First-principles data

crystal & symmetry & case & measured & method & remark & result \\
\hline
In1 N3 Sc1 Y1 & P3m1 & - & - & PBE & - & unit-cell edge length a 3.357 angstrom; lattice parameter c 8.045 angstrom; calculated density 6.149 g/cm3; mean nearest-neighbour distance 2.332 angstrom; shortest Y–neighbor distance in the first coordination shell 2.388 angstrom; d_max from Y to its first coordination shell 2.397 angstrom \\
O3 Pb1 Sn1 & Amm2 & (001) plane strained biaxially by -2.4% & unstrained O3 Pb1 Sn1 (phase not stated): density = 8.1 g/cm³ & LDA & - & unit-cell edge length a 3.928 angstrom; b-axis length 5.582 angstrom; lattice parameter c 5.881 angstrom; calculated density 9.631 g/cm3; mean nearest-neighbour distance 2.067 angstrom; shortest O–neighbor distance in the first coordination shell 1.981 angstrom \\
Nb1 Ti3 & Imm2 & (100) plane strained biaxially by -1% & - & PBE & - & unit-cell edge length a 2.839 angstrom; b-axis length 9.349 angstrom; lattice parameter c 5.217 angstrom; calculated density 5.673 g/cm3; mean nearest-neighbour distance 2.733 angstrom; shortest Ti–neighbor distance in the first coordination shell 2.716 angstrom \\
ordered Zr0.25Ti0.75O2 & Cm & (010) plane strained biaxially by -3% & - & PBEsol & - & unit-cell edge length a 10.25 angstrom; b-axis length 3.932 angstrom; lattice parameter c 7.420 angstrom; calculated density 4.313 g/cm3; mean nearest-neighbour distance 1.897 angstrom; shortest Ti–neighbor distance in the first coordination shell 1.842 angstrom \\
C8 Pb1 Si7 & P3m1 & -1% strain applied along the [0001] axis & - & PBE & - & unit-cell edge length a 3.174 angstrom; lattice parameter c 20.73 angstrom; calculated density 4.589 g/cm3; mean nearest-neighbour distance 1.896 angstrom; shortest Si–neighbor distance in the first coordination shell 1.825 angstrom; d_max from Si to its first coordination shell 1.933 angstrom \\
spinel MnRh2O4 & - & - & a = 8.613 Å (spinel) & PBE+U & - & unit-cell edge length a 8.725 angstrom \\
Ag2 Mn2 O3 & P43212 & - & - & PBE+U & - & unit-cell edge length a 6.544 angstrom; lattice parameter c 10.45 angstrom \\
MgGeNP & P3m1 & -1% uniaxial strain along [11-20] & - & PBEsol & - & unit-cell edge length a 3.556 angstrom; lattice parameter c 6.114 angstrom; calculated density 3.543 g/cm3; mean nearest-neighbour distance 2.014 angstrom; shortest P–neighbor distance in the first coordination shell 2.327 angstrom; d_max from P to its first coordination shell 2.334 angstrom \\
Co2 Hf1 Si2 & I4/mmm & (001) plane strained biaxially by -1.6% & - & PBEsol & - & unit-cell edge length a 3.639 angstrom; lattice parameter c 9.670 angstrom; calculated density 9.142 g/cm3; mean nearest-neighbour distance 2.334 angstrom; shortest Hf–neighbor distance in the first coordination shell 2.823 angstrom; d_max from Hf to its first coordination shell 3.026 angstrom \\
ZrTi4N5 & I4/m & - & - & r²SCAN & - & unit-cell edge length a 6.826 angstrom; lattice parameter c 4.337 angstrom; calculated density 5.797 g/cm3; mean nearest-neighbour distance 2.099 angstrom; shortest Ti–neighbor distance in the first coordination shell 2.081 angstrom; d_max from Ti to its first coordination shell 2.182 angstrom \\
Ge2InSbTe5 & P3m1 & - & Ge2InSbTe5 (trigonal, P-3m1): density = 6.4356 g/cm³ (X-ray density from lattice parameters) & rVV10 & - & unit-cell edge length a 4.315 angstrom; lattice parameter c 17.59 angstrom; calculated density 5.972 g/cm3; mean nearest-neighbour distance 2.967 angstrom; shortest Sb–neighbor distance in the first coordination shell 3.054 angstrom; d_max from Sb to its first coordination shell 3.217 angstrom \\
O8 Pb1 Ru3 & Cmmm & (001) plane strained biaxially by -0.5% & - & PBE & - & unit-cell edge length a 6.523 angstrom; b-axis length 6.635 angstrom; lattice parameter c 6.423 angstrom; calculated density 7.627 g/cm3; mean nearest-neighbour distance 1.980 angstrom; shortest Ru–neighbor distance in the first coordination shell 1.930 angstrom \\
Bi1 Ca1 Fe1 O6 Sr1 & F-43m & under 4 GPa pressure & - & PBEsol & - & unit-cell edge length a 7.980 angstrom; calculated density 6.385 g/cm3; mean nearest-neighbour distance 2.069 angstrom; mean bond length between the Ca site and its 12 nearest neighbours 2.826 angstrom \\
AuCo2BiO4 & C2/m & -1% biaxial strain in the (001) plane & - & PBEsol & - & unit-cell edge length a 13.05 angstrom; b-axis length 2.924 angstrom; lattice parameter c 4.989 angstrom; calculated density 10.32 g/cm3; mean nearest-neighbour distance 2.005 angstrom; shortest Bi–neighbor distance in the first coordination shell 2.322 angstrom \\
Mn1 Pt1 & P4/mmm & - & a = 2.83 Å (β', CuAu I type (L1_0), primitive tetragonal cell) & PBEsol & not the ground state & unit-cell edge length a 2.866 angstrom; lattice parameter c 3.504 angstrom; calculated density 14.43 g/cm3; mean nearest-neighbour distance 2.679 angstrom; closest interatomic contact involving platinum 2.679 angstrom \\
rhombohedral Sb2Se3 & - & - & Sb2Se3 (R-3m): a = 4.02 Å (film, 15 nm, RHEED); Sb2Se3 (orthorhombic, Pnma): density = 5.81 g/cm³ & PBE+D3(BJ) & - & unit-cell edge length a 4.025 angstrom; lattice parameter c 27.98 angstrom; calculated density 6.097 g/cm3; mean nearest-neighbour distance 2.836 angstrom \\
Mo3 Nb1 & P2/m & - & - & PBEsol & - & unit-cell edge length a 2.739 angstrom; b-axis length 4.472 angstrom; lattice parameter c 5.240 angstrom; calculated density 10.00 g/cm3; mean nearest-neighbour distance 2.729 angstrom; lattice parameter β (conventional cell) 100.0 ° \\
Mg3 O7 Zn4 & R3m & (11-20) plane strained biaxially by -1% & - & PBE & - & unit-cell edge length a 3.251 angstrom; lattice parameter c 55.37 angstrom; calculated density 4.349 g/cm3; mean nearest-neighbour distance 1.988 angstrom; shortest Zn–neighbor distance in the first coordination shell 1.993 angstrom; d_max from Zn to its first coordination shell 2.002 angstrom \\
ordered GeS0.125Se0.875 & Cm & - & - & rev-vdW-DF2 & - & unit-cell edge length a 8.788 angstrom; b-axis length 7.720 angstrom; lattice parameter c 10.92 angstrom; calculated density 5.227 g/cm3; mean nearest-neighbour distance 2.556 angstrom; lattice parameter β (conventional cell) 90.16 ° \\
Cu6 Sn5 & C2/c & - & a = 11.022, b = 7.282, c = 9.827 Å (on the paper's own axes); Cu6 Sn5 (phase not stated): density = 8.28 g/cm³ (298 K) & PBEsol & - & unit-cell edge length a 10.89 angstrom; b-axis length 7.261 angstrom; lattice parameter c 9.791 angstrom; calculated density 8.461 g/cm3; mean nearest-neighbour distance 2.580 angstrom; lattice parameter β (conventional cell) 98.86 ° \\
cinnabar-type HgSe & P3221 & +1.5% biaxial strain in the (0001) plane & unstrained HgSe (sphalerite, F-43m): density = 8.25 g/cm³ & PBE+D3(BJ) & - & unit-cell edge length a 4.345 angstrom; lattice parameter c 9.653 angstrom; calculated density 8.826 g/cm3; mean nearest-neighbour distance 2.548 angstrom; shortest Hg–neighbor distance in the first coordination shell 2.548 angstrom; d_max from Hg to its first coordination shell 2.548 angstrom \\
Mg1 O4 Ti2 & Fd-3m & - & a = 8.474 Å (spinel, normal spinel), density = 4.05 g/cm³ (spinel, pycnometry) & PBEsol & - & unit-cell edge length a 8.428 angstrom; calculated density 4.084 g/cm3; mean nearest-neighbour distance 1.974 angstrom \\
L12-ordered Fe3Pd & - & at 3 GPa, starting from the Pm-3m structure & Fe3Pd (Pm-3m) at ambient pressure: a = 3.818 Å (diffraction) & PBE & - & unit-cell edge length a 3.705 angstrom; calculated density 8.943 g/cm3; mean nearest-neighbour distance 2.620 angstrom; closest interatomic contact involving palladium 2.620 angstrom \\
Tb3Ni2SnGe2 & Cmcm & - & - & PBE & - & unit-cell edge length a 4.299 angstrom; b-axis length 10.57 angstrom; lattice parameter c 14.44 angstrom \\